Computed values

compound & symmetry & system & functional & volume [Å^3/atom] & observed \\
\hline
tantalum digermanide & #62 & +1% uniaxial strain along [100] & PBEsol & 16.7 & unstrained TaGe2 (P6222): volume = 15.79 Å³/atom (diffraction) \\
Zr3Ir2PdZnIn2 & Amm2 & - & MACE-MPA-0 (machine-learned potential) & 18.7 & - \\
Ga4Al3N4As3 & R3m & - & r2SCAN & 15.7 & - \\
C3H9ISn & P21/m & at 4.5 GPa & PET-OMAD-S+D3(BJ) (machine-learned potential) & 9.5 & - \\